DFT results

When YTi2Ga4 (I4/mmm) is measured, the volume is 17.65 Å³/atom (diffraction). When YTi2Ga4 in No. 139 is calculated with PET-OMAD-S (machine-learned potential), the volume is 17.1 A^3/atom.